C6H11Cl3O2 (P21): theory against experiment

Volume. Calculations give 10 Å³/atom with r2SCAN+rVV10. Measurements give 10.74 Å³/atom (293 K, diffraction).